Relaxed structures from a DFT study of Fe on Hf's site in HfO2 (Pca21)

They can include metastable forms and reference structures, such as a clean host or a free molecule. Learned potentials proposed many of the starting structures, and made any amorphous part.

A periodic cell (FeHf31O64, charge -2, atomic moments summing to 3.9 μB), relaxed in r2SCAN with forces of up to 0.20 eV/Å left:
96
Lattice="10.4923 0 0 5.2462 -10.0601 0 5.2462 0 -10.1175" pbc="T T T"
Hf 15.918 -3.869 -10.104
Hf 10.654 -3.844 -10.116
Hf 13.306 -1.149 -10.111
Fe 10.704 -8.775 -10.004
O 14.516 -9.874 -8.868
O 9.285 -4.834 -8.851
O 11.876 -0.202 -8.869
O 19.722 -9.872 -8.849
O 11.908 -5.216 -8.849
O 17.154 -5.231 -8.847
O 14.533 -4.843 -8.844
O 6.67 -0.225 -8.803
O 16.446 -7.899 -8.303
O 8.567 -7.183 -8.277
O 13.829 -7.209 -8.312
O 5.947 -2.863 -8.298
O 11.202 -2.861 -8.302
O 8.578 -2.182 -8.299
O 13.827 -2.186 -8.296
O 11.218 -7.877 -8.129
Hf 12.918 -8.894 -7.591
Hf 18.211 -8.908 -7.624
Hf 10.317 -6.204 -7.566
Hf 15.572 -6.209 -7.592
Hf 7.693 -3.858 -7.588
Hf 12.948 -3.857 -7.581
Hf 10.308 -1.173 -7.606
Hf 5.078 -1.129 -7.632
O 11.719 -0.198 -6.351
O 9.092 -9.859 -6.325
O 14.338 -9.88 -6.34
O 6.444 -5.217 -6.318
O 11.7 -5.215 -6.31
O 9.066 -4.837 -6.307
O 14.323 -4.843 -6.32
O 6.455 -0.196 -6.301
O 7.179 -7.89 -5.791
O 15.041 -7.203 -5.787
O 7.169 -2.86 -5.772
O 12.417 -2.86 -5.766
O 4.545 -2.17 -5.777
O 9.799 -2.173 -5.787
O 12.444 -7.914 -5.71
O 9.8 -7.183 -5.733
Hf 15.926 -8.896 -5.082
Hf 8.054 -1.174 -5.054
Hf 13.302 -1.168 -5.061
Hf 10.672 -8.883 -5.046
Hf 8.038 -6.213 -5.037
Hf 13.299 -6.206 -5.041
Hf 5.419 -3.851 -5.047
Hf 10.665 -3.848 -5.036
O 9.294 -9.888 -3.803
O 14.546 -9.866 -3.824
O 6.687 -5.195 -3.791
O 11.918 -5.216 -3.788
O 14.543 -4.852 -3.787
O 9.302 -4.85 -3.784
O 6.674 -0.193 -3.785
O 11.903 -0.174 -3.828
O 5.953 -7.873 -3.29
O 8.585 -2.195 -3.281
O 11.185 -7.897 -3.229
O 8.576 -7.206 -3.241
O 13.812 -7.203 -3.247
O 11.195 -2.856 -3.232
O 5.947 -2.847 -3.245
O 3.324 -2.176 -3.25
Hf 7.661 -8.887 -2.492
Hf 12.955 -8.897 -2.516
Hf 5.065 -6.234 -2.48
Hf 10.316 -6.214 -2.517
Hf 12.939 -3.853 -2.51
Hf 7.702 -3.847 -2.519
Hf 5.07 -1.164 -2.517
Hf 10.33 -1.138 -2.485
O 14.23 -9.989 -1.355
O 9.09 -9.851 -1.269
O 6.442 -5.193 -1.261
O 11.702 -5.23 -1.264
O 3.828 -4.816 -1.26
O 9.065 -4.85 -1.262
O 1.284 -0.262 -1.312
O 6.418 -0.18 -1.265
O 7.187 -7.85 -0.77
O 4.508 -7.184 -0.753
O 12.404 -7.906 -0.705
O 9.804 -7.185 -0.703
O 1.927 -2.885 -0.69
O 7.156 -2.842 -0.722
O 4.524 -2.161 -0.716
O 9.789 -2.204 -0.711
Hf 10.649 -8.89 -0.005
Hf 8.018 -6.22 -0.002
Hf 13.332 -6.237 -0.001
Hf 2.744 -1.133 -0.01

A periodic cell (FeHf31O64, atomic moments summing to 3.9 μB), relaxed in r2SCAN with forces of up to 0.18 eV/Å left:
96
Lattice="10.4923 0 0 5.2462 -10.0601 0 5.2462 0 -10.1175" pbc="T T T"
Hf 13.287 -6.188 -10.083
Hf 18.507 -6.239 -10.056
Hf 10.664 -3.864 -10.113
Fe 10.81 -8.717 -9.895
O 19.871 -9.766 -8.986
O 14.54 -9.872 -8.871
O 11.938 -0.161 -8.872
O 6.654 -0.082 -8.894
O 11.912 -5.199 -8.826
O 17.157 -5.214 -8.836
O 9.281 -4.808 -8.84
O 14.527 -4.828 -8.842
O 16.445 -7.864 -8.322
O 13.825 -7.183 -8.286
O 5.959 -2.822 -8.326
O 11.205 -2.836 -8.336
O 8.549 -2.134 -8.298
O 13.828 -2.11 -8.308
O 8.563 -7.15 -8.243
O 11.217 -7.843 -8.148
Hf 5.087 -1.116 -7.651
Hf 12.972 -8.866 -7.565
Hf 18.196 -8.858 -7.606
Hf 15.57 -6.193 -7.562
Hf 7.694 -3.83 -7.575
Hf 12.949 -3.816 -7.571
Hf 10.326 -1.163 -7.6
Hf 10.308 -6.146 -7.535
O 9.097 -9.85 -6.385
O 6.476 -0.19 -6.354
O 14.348 -9.864 -6.343
O 6.444 -5.202 -6.309
O 11.701 -5.191 -6.294
O 9.062 -4.828 -6.299
O 14.313 -4.829 -6.31
O 11.715 -0.179 -6.35
O 7.169 -7.884 -5.792
O 15.045 -7.193 -5.765
O 7.162 -2.856 -5.775
O 12.405 -2.837 -5.786
O 4.55 -2.153 -5.812
O 9.8 -2.174 -5.809
O 12.443 -7.899 -5.726
O 9.796 -7.18 -5.728
Hf 10.676 -8.883 -5.067
Hf 15.919 -8.895 -5.069
Hf 5.41 -3.828 -5.057
Hf 8.06 -1.177 -5.072
Hf 13.305 -1.161 -5.089
Hf 8.038 -6.216 -5.032
Hf 13.296 -6.198 -5.027
Hf 10.665 -3.834 -5.014
O 9.273 -9.877 -3.823
O 14.533 -9.875 -3.841
O 6.654 -5.231 -3.775
O 11.923 -5.223 -3.771
O 9.291 -4.87 -3.781
O 14.552 -4.853 -3.777
O 6.654 -0.211 -3.815
O 11.906 -0.191 -3.826
O 3.324 -2.198 -3.287
O 8.59 -2.223 -3.311
O 5.949 -7.904 -3.243
O 11.172 -7.903 -3.248
O 8.534 -7.217 -3.202
O 13.838 -7.212 -3.208
O 5.949 -2.867 -3.247
O 11.206 -2.871 -3.22
Hf 7.65 -8.938 -2.507
Hf 12.936 -8.913 -2.546
Hf 5.098 -6.22 -2.539
Hf 10.303 -6.229 -2.516
Hf 7.705 -3.855 -2.53
Hf 12.944 -3.869 -2.5
Hf 5.056 -1.183 -2.547
Hf 10.307 -1.148 -2.5
O 14.176 -10.036 -1.406
O 9.071 -9.88 -1.276
O 9.059 -4.855 -1.253
O 1.254 -0.268 -1.297
O 6.389 -0.194 -1.272
O 6.444 -5.269 -1.235
O 11.677 -5.246 -1.245
O 3.832 -4.985 -1.242
O 4.505 -2.219 -0.758
O 12.42 -7.895 -0.722
O 9.738 -7.225 -0.711
O 1.943 -2.904 -0.698
O 7.153 -2.866 -0.74
O 9.782 -2.212 -0.728
O 7.117 -7.961 -0.591
O 4.615 -7.399 -0.566
Hf 10.659 -8.896 -0.008
Hf 10.667 -3.859 -0.001
Hf 2.77 -1.16 -0.025
Hf 8.04 -1.169 -0.039

A periodic cell (FeHf31O64, charge +2), relaxed in r2SCAN with forces of up to 0.31 eV/Å left:
96
Lattice="10.4923 0 0 5.2462 -10.0601 0 5.2462 0 -10.1175" pbc="T T T"
Hf 15.911 -8.875 -10.083
Hf 13.329 -6.162 -10.057
Hf 10.686 -3.893 -10.098
Hf 15.897 -3.835 -10.111
Hf 8.077 -1.238 -10.06
Fe 10.931 -8.789 -9.97
Hf 18.433 -6.193 -10.029
O 19.95 -9.833 -9.026
O 6.726 -0.102 -8.894
O 14.603 -9.892 -8.844
O 11.928 -5.216 -8.81
O 17.16 -5.186 -8.82
O 9.294 -4.836 -8.837
O 14.548 -4.833 -8.834
O 11.989 -0.141 -8.825
O 11.221 -7.912 -8.356
O 11.239 -2.83 -8.354
O 16.501 -7.825 -8.333
O 8.626 -7.191 -8.316
O 13.869 -7.204 -8.292
O 6.006 -2.802 -8.344
O 8.615 -2.156 -8.289
O 13.862 -2.135 -8.299
Hf 5.106 -1.116 -7.654
Hf 13.015 -8.883 -7.565
Hf 18.225 -8.852 -7.571
Hf 7.711 -3.828 -7.55
Hf 12.963 -3.813 -7.554
Hf 10.388 -1.169 -7.557
Hf 10.338 -6.16 -7.544
Hf 15.58 -6.189 -7.537
O 9.109 -9.856 -6.381
O 6.492 -0.179 -6.357
O 14.362 -9.858 -6.333
O 6.459 -5.188 -6.307
O 11.699 -5.183 -6.291
O 9.089 -4.851 -6.323
O 14.319 -4.838 -6.307
O 11.731 -0.168 -6.282
O 7.164 -7.867 -5.786
O 12.399 -7.857 -5.825
O 9.78 -7.21 -5.794
O 15.041 -7.197 -5.751
O 7.169 -2.845 -5.779
O 12.405 -2.823 -5.786
O 9.798 -2.174 -5.802
O 4.546 -2.141 -5.807
Hf 10.671 -8.897 -5.074
Hf 5.413 -3.8 -5.063
Hf 8.058 -1.159 -5.071
Hf 13.304 -1.157 -5.054
Hf 15.915 -8.887 -5.033
Hf 8.05 -6.202 -5.046
Hf 13.276 -6.198 -5.04
Hf 10.671 -3.823 -5.009
O 9.276 -9.861 -3.805
O 14.534 -9.872 -3.834
O 6.652 -5.217 -3.786
O 11.925 -5.215 -3.765
O 9.29 -4.869 -3.792
O 14.534 -4.813 -3.799
O 6.65 -0.204 -3.81
O 11.91 -0.203 -3.707
O 11.186 -7.867 -3.295
O 3.336 -2.201 -3.288
O 8.609 -2.225 -3.32
O 5.968 -7.868 -3.22
O 8.549 -7.212 -3.226
O 13.861 -7.212 -3.233
O 5.963 -2.862 -3.243
O 11.21 -2.867 -3.217
Hf 12.915 -8.897 -2.553
Hf 5.103 -6.145 -2.638
Hf 7.682 -8.893 -2.49
Hf 10.32 -6.206 -2.521
Hf 7.717 -3.851 -2.535
Hf 12.939 -3.859 -2.508
Hf 5.049 -1.186 -2.528
Hf 10.254 -1.155 -2.485
O 8.811 -0.052 -1.444
O 8.961 -9.958 -1.254
O 9.068 -4.85 -1.252
O 6.233 -10.026 -1.162
O 6.44 -5.343 -1.224
O 11.675 -5.215 -1.228
O 3.841 -5.081 -1.242
O 6.31 -0.163 -1.24
O 4.508 -2.277 -0.758
O 12.445 -7.867 -0.742
O 9.752 -7.244 -0.745
O 7.156 -2.896 -0.748
O 1.911 -2.839 -0.744
O 9.773 -2.207 -0.729
O 7.192 -7.957 -0.551
O 4.625 -7.736 -0.542
Hf 8.023 -1.191 -0.003

A periodic cell (FeHf31O64, charge +2, atomic moments summing to 3.7 μB), relaxed in r2SCAN with forces of up to 0.15 eV/Å left:
96
Lattice="10.4923 0 0 5.2462 -10.0601 0 5.2462 0 -10.1175" pbc="T T T"
Hf 15.9 -8.868 -10.09
Hf 13.301 -6.164 -10.062
Hf 10.672 -3.881 -10.104
Hf 15.904 -3.85 -10.113
Hf 8.049 -1.218 -10.077
Hf 18.487 -6.241 -10.029
Fe 10.908 -8.783 -9.926
O 19.941 -9.811 -9.026
O 14.582 -9.885 -8.854
O 6.709 -0.088 -8.884
O 11.917 -5.203 -8.814
O 17.167 -5.198 -8.837
O 9.294 -4.821 -8.826
O 14.541 -4.823 -8.831
O 11.974 -0.143 -8.835
O 11.205 -7.876 -8.349
O 16.471 -7.839 -8.328
O 8.596 -7.17 -8.267
O 13.843 -7.187 -8.288
O 6 -2.799 -8.349
O 11.236 -2.823 -8.349
O 8.597 -2.156 -8.301
O 13.855 -2.126 -8.301
Hf 13.016 -8.872 -7.56
Hf 18.208 -8.838 -7.577
Hf 7.707 -3.842 -7.561
Hf 12.96 -3.822 -7.557
Hf 10.371 -1.162 -7.572
Hf 5.103 -1.12 -7.645
Hf 10.316 -6.15 -7.545
Hf 15.577 -6.189 -7.549
O 9.102 -9.856 -6.393
O 6.482 -0.175 -6.357
O 14.353 -9.865 -6.339
O 6.451 -5.193 -6.311
O 11.699 -5.185 -6.3
O 9.075 -4.843 -6.306
O 14.314 -4.835 -6.297
O 11.719 -0.173 -6.298
O 7.16 -7.873 -5.792
O 12.395 -7.86 -5.815
O 9.781 -7.202 -5.777
O 15.028 -7.208 -5.771
O 7.153 -2.844 -5.781
O 12.392 -2.824 -5.788
O 4.537 -2.155 -5.807
O 9.784 -2.181 -5.806
Hf 10.663 -8.889 -5.068
Hf 5.403 -3.83 -5.064
Hf 8.047 -1.159 -5.081
Hf 13.295 -1.149 -5.082
Hf 15.915 -8.885 -5.038
Hf 8.038 -6.214 -5.034
Hf 13.286 -6.203 -5.033
Hf 10.66 -3.841 -5.034
O 9.267 -9.874 -3.816
O 14.528 -9.879 -3.838
O 6.647 -5.22 -3.778
O 11.917 -5.212 -3.774
O 9.293 -4.861 -3.78
O 14.55 -4.844 -3.768
O 6.65 -0.21 -3.805
O 11.916 -0.221 -3.731
O 5.965 -7.881 -3.264
O 11.178 -7.882 -3.284
O 5.956 -2.84 -3.251
O 3.329 -2.235 -3.302
O 8.602 -2.246 -3.32
O 8.544 -7.21 -3.219
O 13.843 -7.217 -3.231
O 11.207 -2.845 -3.231
Hf 5.102 -6.22 -2.56
Hf 7.65 -8.887 -2.492
Hf 12.913 -8.892 -2.539
Hf 10.313 -6.223 -2.52
Hf 7.699 -3.893 -2.516
Hf 12.95 -3.913 -2.492
Hf 5.039 -1.156 -2.52
Hf 10.267 -1.113 -2.472
O 8.809 -0.055 -1.44
O 8.955 -9.956 -1.274
O 6.232 -10.046 -1.191
O 6.446 -5.287 -1.233
O 11.675 -5.221 -1.241
O 3.831 -5.036 -1.227
O 9.069 -4.851 -1.247
O 6.307 -0.162 -1.244
O 7.144 -2.873 -0.753
O 1.9 -2.832 -0.763
O 4.498 -2.259 -0.76
O 12.423 -7.879 -0.73
O 9.735 -7.235 -0.738
O 9.771 -2.215 -0.733
O 7.191 -7.945 -0.566
O 4.671 -7.549 -0.603
Hf 8.01 -1.191 -0.012

A periodic cell (FeHf31O64, charge +4), relaxed in r2SCAN with forces of up to 0.54 eV/Å left:
96
Lattice="10.4923 0 0 5.2462 -10.0601 0 5.2462 0 -10.1175" pbc="T T T"
Hf 15.957 -8.877 -10.066
Hf 13.314 -6.23 -10.087
Hf 10.69 -3.94 -10.108
Hf 13.229 -1.296 -10.063
Hf 18.447 -6.172 -10.041
Hf 8.175 -1.316 -9.974
Fe 10.75 -8.657 -9.857
O 6.712 -0.096 -9.06
O 19.982 -9.723 -8.945
O 14.525 -4.859 -8.873
O 14.665 -9.935 -8.831
O 11.91 -5.257 -8.835
O 17.131 -5.176 -8.843
O 9.273 -4.818 -8.848
O 12.051 -0.142 -8.786
O 6.034 -2.787 -8.382
O 11.271 -2.83 -8.378
O 11.229 -7.896 -8.263
O 16.486 -7.834 -8.344
O 13.865 -7.235 -8.33
O 13.89 -2.158 -8.342
O 8.554 -7.144 -8.248
O 8.658 -2.181 -8.203
Hf 13.032 -8.922 -7.614
Hf 10.317 -6.156 -7.555
Hf 15.576 -6.188 -7.553
Hf 12.964 -3.858 -7.579
Hf 5.124 -1.137 -7.644
Hf 18.205 -8.817 -7.498
Hf 7.699 -3.856 -7.545
Hf 10.433 -1.194 -7.492
O 9.109 -9.871 -6.376
O 6.507 -0.192 -6.423
O 14.363 -9.866 -6.318
O 6.467 -5.194 -6.323
O 11.725 -5.208 -6.324
O 9.111 -4.828 -6.325
O 14.329 -4.848 -6.333
O 11.726 -0.155 -6.205
O 12.426 -7.9 -5.815
O 9.774 -7.203 -5.796
O 15.049 -7.205 -5.761
O 7.162 -2.852 -5.78
O 12.402 -2.816 -5.842
O 4.546 -2.144 -5.832
O 7.146 -7.869 -5.73
O 9.815 -2.16 -5.728
Hf 10.672 -8.898 -5.122
Hf 8.054 -6.183 -5.067
Hf 13.284 -6.215 -5.07
Hf 10.688 -3.868 -5.064
Hf 5.405 -3.803 -5.067
Hf 8.04 -1.162 -5.087
Hf 15.883 -8.875 -4.98
Hf 13.307 -1.173 -5.037
O 14.505 -9.897 -3.773
O 9.283 -9.845 -3.808
O 6.643 -5.23 -3.799
O 11.929 -5.236 -3.783
O 9.291 -4.845 -3.801
O 14.531 -4.83 -3.818
O 6.63 -0.201 -3.843
O 11.921 -0.228 -3.564
O 11.201 -7.862 -3.317
O 8.587 -7.179 -3.268
O 11.238 -2.905 -3.287
O 3.374 -2.226 -3.319
O 8.578 -2.221 -3.291
O 5.994 -7.871 -3.189
O 13.884 -7.225 -3.244
O 5.969 -2.877 -3.237
Hf 12.851 -8.837 -2.616
Hf 5.105 -6.14 -2.635
Hf 10.259 -1.324 -2.613
Hf 7.781 -8.828 -2.542
Hf 10.335 -6.175 -2.534
Hf 7.707 -3.894 -2.543
Hf 12.972 -3.874 -2.53
Hf 5.048 -1.205 -2.531
O 8.893 -10.031 -1.27
O 14.189 -9.919 -1.264
O 3.84 -5.013 -1.267
O 9.078 -4.882 -1.263
O 6.43 -0.184 -1.252
O 15.618 -9.708 -1.185
O 6.463 -5.369 -1.244
O 11.683 -5.178 -1.24
O 12.429 -7.834 -0.776
O 9.698 -7.329 -0.805
O 1.871 -2.742 -0.817
O 9.758 -2.164 -0.772
O 7.175 -2.938 -0.735
O 4.555 -2.29 -0.748
O 7.072 -8.098 -0.597
O 4.615 -7.354 -0.303
Hf 10.65 -3.829 -0.004

A periodic cell (FeHf31O64, charge +4, atomic moments summing to 2 μB), relaxed in r2SCAN with forces of up to 0.13 eV/Å left:
96
Lattice="10.4923 0 0 5.2462 -10.0601 0 5.2462 0 -10.1175" pbc="T T T"
Hf 15.894 -8.859 -10.078
Hf 13.303 -6.179 -10.054
Hf 10.674 -3.881 -10.086
Hf 15.902 -3.853 -10.101
Hf 8.046 -1.223 -10.056
Hf 13.253 -1.188 -10.109
Hf 18.479 -6.256 -10.017
Fe 10.9 -8.779 -9.923
O 19.94 -9.803 -9.03
O 14.579 -9.885 -8.852
O 6.706 -0.091 -8.885
O 11.916 -5.206 -8.815
O 17.163 -5.198 -8.835
O 9.292 -4.826 -8.827
O 14.538 -4.824 -8.828
O 11.971 -0.139 -8.833
O 6.014 -2.797 -8.352
O 11.25 -2.821 -8.351
O 11.209 -7.872 -8.347
O 16.482 -7.831 -8.332
O 8.602 -7.169 -8.265
O 13.853 -7.188 -8.284
O 8.614 -2.161 -8.298
O 13.867 -2.123 -8.297
Hf 5.111 -1.113 -7.665
Hf 13.017 -8.873 -7.57
Hf 18.216 -8.839 -7.584
Hf 15.583 -6.189 -7.551
Hf 7.714 -3.843 -7.575
Hf 12.97 -3.819 -7.576
Hf 10.377 -1.161 -7.587
Hf 10.325 -6.156 -7.547
O 9.11 -9.858 -6.391
O 6.489 -0.184 -6.355
O 14.36 -9.864 -6.337
O 6.462 -5.19 -6.307
O 11.711 -5.181 -6.299
O 9.083 -4.831 -6.307
O 14.324 -4.822 -6.297
O 11.727 -0.178 -6.299
O 7.152 -7.872 -5.791
O 12.39 -7.858 -5.817
O 9.776 -7.202 -5.775
O 15.022 -7.204 -5.766
O 7.146 -2.829 -5.784
O 12.392 -2.808 -5.789
O 4.538 -2.166 -5.808
O 9.79 -2.188 -5.805
Hf 10.662 -8.894 -5.09
Hf 15.91 -8.888 -5.071
Hf 8.038 -6.207 -5.066
Hf 13.283 -6.193 -5.065
Hf 5.406 -3.851 -5.055
Hf 8.05 -1.138 -5.078
Hf 13.294 -1.122 -5.078
Hf 10.656 -3.864 -5.041
O 9.272 -9.872 -3.811
O 14.533 -9.861 -3.83
O 6.653 -5.23 -3.769
O 11.928 -5.217 -3.766
O 9.291 -4.87 -3.778
O 14.547 -4.852 -3.762
O 6.647 -0.206 -3.803
O 11.909 -0.21 -3.731
O 5.966 -7.854 -3.265
O 11.172 -7.856 -3.29
O 5.956 -2.833 -3.256
O 8.611 -2.255 -3.324
O 3.308 -2.249 -3.308
O 8.531 -7.244 -3.235
O 13.857 -7.247 -3.237
O 11.207 -2.827 -3.244
Hf 7.646 -8.928 -2.461
Hf 12.898 -8.927 -2.519
Hf 5.104 -6.176 -2.537
Hf 10.309 -6.19 -2.494
Hf 7.702 -3.894 -2.509
Hf 12.958 -3.927 -2.477
Hf 5.036 -1.157 -2.519
Hf 10.262 -1.101 -2.467
O 8.803 -0.063 -1.431
O 8.95 -9.977 -1.27
O 6.208 -10.034 -1.193
O 6.449 -5.274 -1.228
O 11.675 -5.215 -1.238
O 3.821 -5.046 -1.224
O 9.06 -4.854 -1.244
O 6.293 -0.161 -1.24
O 9.727 -7.243 -0.753
O 7.139 -2.862 -0.758
O 1.892 -2.821 -0.77
O 4.488 -2.278 -0.769
O 12.414 -7.875 -0.748
O 9.765 -2.224 -0.738
O 7.189 -7.948 -0.568
O 4.669 -7.556 -0.609

A periodic cell (FeHf31O64, charge -4, atomic moments summing to 2.1 μB), relaxed in r2SCAN with forces of up to 0.20 eV/Å left:
96
Lattice="10.4923 0 0 5.2462 -10.0601 0 5.2462 0 -10.1175" pbc="T T T"
Hf 15.893 -3.893 -10.102
Hf 10.643 -3.827 -10.109
Hf 13.186 -6.323 -10.001
Fe 11.097 -7.965 -9.656
O 14.494 -9.875 -8.9
O 9.256 -4.811 -8.868
O 11.833 -0.215 -8.903
O 19.64 -9.911 -8.841
O 17.144 -5.241 -8.85
O 11.917 -5.128 -8.805
O 14.536 -4.856 -8.828
O 6.658 -0.306 -8.798
O 16.419 -7.92 -8.299
O 8.529 -7.167 -8.264
O 5.934 -2.889 -8.285
O 11.207 -2.841 -8.291
O 8.584 -2.193 -8.301
O 13.841 -2.211 -8.313
O 13.814 -7.158 -8.162
O 11.071 -8.055 -7.761
Hf 18.216 -8.928 -7.66
Hf 5.082 -1.099 -7.668
Hf 12.891 -8.914 -7.616
Hf 10.322 -6.206 -7.58
Hf 15.587 -6.206 -7.582
Hf 7.687 -3.857 -7.604
Hf 12.972 -3.849 -7.565
Hf 10.294 -1.172 -7.632
O 14.354 -9.892 -6.37
O 11.746 -0.222 -6.402
O 9.11 -9.855 -6.332
O 6.46 -5.224 -6.31
O 11.726 -5.238 -6.291
O 9.08 -4.833 -6.325
O 14.349 -4.83 -6.303
O 6.479 -0.241 -6.288
O 7.194 -7.909 -5.817
O 15.066 -7.19 -5.767
O 7.181 -2.877 -5.769
O 4.55 -2.179 -5.789
O 9.811 -2.178 -5.787
O 9.805 -7.151 -5.681
O 12.422 -2.873 -5.749
O 12.496 -7.952 -5.618
Hf 10.694 -8.869 -5.085
Hf 15.927 -8.915 -5.136
Hf 8.051 -6.228 -5.051
Hf 8.058 -1.179 -5.064
Hf 13.319 -1.174 -5.085
Hf 13.317 -6.212 -5.034
Hf 5.428 -3.85 -5.044
Hf 10.669 -3.865 -5.035
O 14.544 -9.871 -3.854
O 11.885 -0.198 -3.902
O 9.303 -9.902 -3.833
O 6.708 -5.2 -3.779
O 11.927 -5.221 -3.778
O 9.307 -4.862 -3.788
O 14.568 -4.869 -3.782
O 6.675 -0.202 -3.787
O 5.937 -7.888 -3.395
O 8.588 -7.231 -3.288
O 3.318 -2.185 -3.261
O 8.58 -2.219 -3.299
O 11.167 -7.911 -3.204
O 13.812 -7.196 -3.229
O 11.184 -2.87 -3.226
O 5.941 -2.846 -3.249
Hf 7.637 -8.921 -2.57
Hf 12.952 -8.897 -2.53
Hf 5.106 -6.271 -2.488
Hf 10.276 -6.228 -2.494
Hf 7.707 -3.861 -2.49
Hf 12.934 -3.857 -2.502
Hf 5.069 -1.16 -2.532
Hf 10.324 -1.136 -2.486
O 14.183 -10.05 -1.413
O 1.36 -0.355 -1.408
O 9.088 -9.823 -1.296
O 11.691 -5.249 -1.262
O 9.055 -4.856 -1.261
O 3.819 -4.806 -1.265
O 6.399 -0.174 -1.282
O 6.401 -5.154 -1.248
O 7.13 -7.746 -1.058
O 4.488 -7.184 -0.8
O 12.4 -7.912 -0.7
O 9.765 -7.2 -0.665
O 1.923 -2.915 -0.671
O 7.141 -2.824 -0.727
O 9.793 -2.213 -0.714
O 4.513 -2.147 -0.727
Hf 10.634 -8.902 -0.024
Hf 13.349 -6.237 -0.006
Hf 2.712 -1.114 -0.037
Hf 8.061 -1.135 0

A periodic cell (FeHf31O64, charge -3, atomic moments summing to 3 μB), relaxed in r2SCAN with forces of up to 0.19 eV/Å left:
96
Lattice="10.4923 0 0 5.2462 -10.0601 0 5.2462 0 -10.1175" pbc="T T T"
Hf 13.221 -6.262 -10.087
Hf 15.906 -3.881 -10.106
Fe 10.976 -8.349 -9.724
O 14.506 -9.872 -8.893
O 19.686 -9.881 -8.863
O 9.265 -4.818 -8.866
O 11.854 -0.209 -8.897
O 11.897 -5.201 -8.814
O 17.143 -5.233 -8.846
O 14.526 -4.852 -8.842
O 6.653 -0.204 -8.838
O 16.431 -7.908 -8.303
O 8.559 -7.173 -8.277
O 13.789 -7.19 -8.26
O 5.946 -2.859 -8.303
O 11.2 -2.859 -8.301
O 8.57 -2.174 -8.299
O 13.834 -2.195 -8.304
Hf 18.219 -8.92 -7.657
O 11.097 -8.013 -7.729
Hf 5.079 -1.1 -7.666
Hf 12.909 -8.906 -7.578
Hf 10.309 -6.199 -7.55
Hf 15.571 -6.208 -7.593
Hf 7.688 -3.854 -7.6
Hf 12.956 -3.857 -7.578
Hf 10.303 -1.171 -7.629
O 14.357 -9.888 -6.363
O 11.74 -0.209 -6.393
O 9.11 -9.854 -6.34
O 6.445 -5.222 -6.32
O 11.714 -5.231 -6.29
O 9.074 -4.843 -6.325
O 14.332 -4.838 -6.317
O 6.489 -0.25 -6.306
O 7.193 -7.901 -5.806
O 15.054 -7.195 -5.786
O 7.181 -2.884 -5.767
O 12.419 -2.868 -5.764
O 4.551 -2.171 -5.794
O 9.807 -2.179 -5.796
O 9.8 -7.136 -5.651
O 12.509 -7.962 -5.597
Hf 10.693 -8.868 -5.098
Hf 15.93 -8.908 -5.119
Hf 8.057 -1.182 -5.066
Hf 13.316 -1.171 -5.088
Hf 8.034 -6.221 -5.033
Hf 13.311 -6.206 -5.025
Hf 10.666 -3.852 -5.029
Hf 5.42 -3.848 -5.05
O 14.541 -9.865 -3.852
O 11.893 -0.184 -3.89
O 9.292 -9.882 -3.83
O 6.689 -5.194 -3.782
O 11.92 -5.217 -3.779
O 14.553 -4.862 -3.789
O 9.299 -4.85 -3.783
O 6.665 -0.204 -3.796
O 5.944 -7.885 -3.341
O 3.323 -2.178 -3.269
O 8.583 -2.21 -3.299
O 11.163 -7.91 -3.213
O 8.562 -7.208 -3.238
O 13.812 -7.188 -3.217
O 11.19 -2.861 -3.232
O 5.941 -2.847 -3.247
Hf 7.644 -8.925 -2.547
Hf 12.948 -8.902 -2.538
Hf 5.082 -6.261 -2.474
Hf 10.294 -6.227 -2.512
Hf 7.702 -3.849 -2.509
Hf 12.936 -3.849 -2.508
Hf 5.071 -1.153 -2.539
Hf 10.324 -1.129 -2.487
O 14.19 -10.037 -1.409
O 1.362 -0.358 -1.398
O 9.099 -9.829 -1.291
O 11.691 -5.237 -1.266
O 9.048 -4.858 -1.257
O 3.824 -4.805 -1.271
O 6.407 -0.177 -1.282
O 6.426 -5.18 -1.248
O 7.169 -7.821 -0.899
O 4.507 -7.157 -0.751
O 12.406 -7.909 -0.707
O 9.787 -7.181 -0.675
O 1.931 -2.911 -0.674
O 7.148 -2.835 -0.723
O 4.518 -2.153 -0.73
O 9.793 -2.211 -0.718
Hf 10.645 -8.894 -0.024
Hf 13.332 -6.231 -0.01
Hf 5.399 -3.834 0
Hf 2.734 -1.123 -0.035
Hf 8.064 -1.137 -0.007
